Computed values

Formula  Space group  Method  Result  observed
CaAg₂Ga₃  C2/m  DFT (r2SCAN)  unscreened Drude plasma energy 4.66 eV; minimum principal-axis bare plasma energy ħω_p,min 3.90 eV; lowest plasmon energy 12.32 eV; negative of the ratio of the real to the imaginary part of the permittivity at 633 nm 0.53; solar absorptance α_s (opaque) 30 %; light transmittance τ_v of a 10 nm layer 21 %  -
LaYNiIr  Amm2  DFT (r2SCAN)  calculated band gap including spin-orbit coupling 0.00 eV  -
RbNaSn₂Br₆  R3  r²SCAN+rVV10  effective mass of conduction electrons within the a–b plane 0.88 m_e; electron effective mass along [001] 0.49 m_e  -
Sb₃As  Pmm2  r²SCAN+rVV10  width of the photon-energy range with hyperbolic dispersion 0.23 eV; avg. Im ε_inter for λ from 800 to 2500 nm 63  -
Co3Cr(PO4)4  Pm  r²SCAN+U shifted to the HSE06 gap  refractive index along the b axis at 589 nm 1.92; index of refraction at 29° to the a-axis for a wavelength of 589 nm 2.11; n at 589 nm along the indicatrix axis 30° from the crystallographic c axis 2.32  -
zinc sulfide  P3m1  DFT (r2SCAN)  effective mass of conduction electrons within the a–b plane 0.21 m_e; electron effective mass along [001] 0.24 m_e  ZnS (wurtzite, P63mc): electron mass = 0.27 m_e (in the basal plane), electron mass = 0.28 m_e (along c)
MnPd₁₄Zn  Amm2  DFT (r2SCAN)  average Bader charge of Mn 0.94 e; average Bader charge of Pd -0.10 e; average Bader charge of Zn 0.49 e  -
Mg₂Pd₃Pt₄  C2/m  DFT (r2SCAN)  real dielectric function ε_1(633 nm) -11; ε_2 at 633 nm 28  -
ScHfCu₂Ge₂  P3m1  DFT (r2SCAN)  modulus of rigidity 77.2 GPa; modulus of elasticity in tension 192 GPa; Poisson ratio (ν) 0.24; mass per unit volume 8.55 g/cm³; bulk modulus under hydrostatic loading 124 GPa; universal anisotropy factor A_U 0.15  -
V₃O₃(PO₄)  R3m  hybrid DFT (HSE06)  calculated minimum direct band gap 2.96 eV  -
tribarium tungstate  P2₁/c  DFT (r2SCAN)  band gap pressure coefficient 15.6 meV/GPa; calculated band gap volume deformation potential -1.62 eV; calculated direct-gap volume deformation potential a_V -1.84 eV; bulk modulus under hydrostatic loading 104 GPa  -
KIn₂TiCl₆  P1̄  r²SCAN+U+rVV10  effective mass of holes at 10° to the a-axis 1.1 m_e; m_h* at 12° from [11̄1̄] 3.9 m_e; m_h* at 13° from [011̄] 7.4 m_e  -
C₁₈H₁₀Cl₂O₂S₂  P1̄  r²SCAN+rVV10  conduction-band density-of-states effective mass 7.2 m_e; 300 K effective density of conduction-band states N_C 4.8e+20 cm^-3; energy separation to the next conduction band 1.34 eV; hole effective mass 13 m_e; density-of-states mass m_d* for holes 12 m_e; VB effective density of states at 300 K 1e+21 cm^-3  -
K₂CeAlSi₄O₁₂  C2/c  r²SCAN+U  modulus of rigidity 30.1 GPa; modulus of elasticity in tension 74.7 GPa; Poisson ratio (ν) 0.24; mass per unit volume 2.96 g/cm³; bulk modulus under hydrostatic loading 47.5 GPa; universal anisotropy factor A_U 0.16  -
Sr₂VO₄  P2₁/c  r²SCAN+U  compression modulus 87 GPa  Sr2VO4 (I4/mmm): bulk modulus = 135 GPa (powder, Vinet fit)
LaMg₄Ag  P6̄2m  DFT (r2SCAN)  electronic density of states at the Fermi level N(E_F) 0.62 per eV per atom  -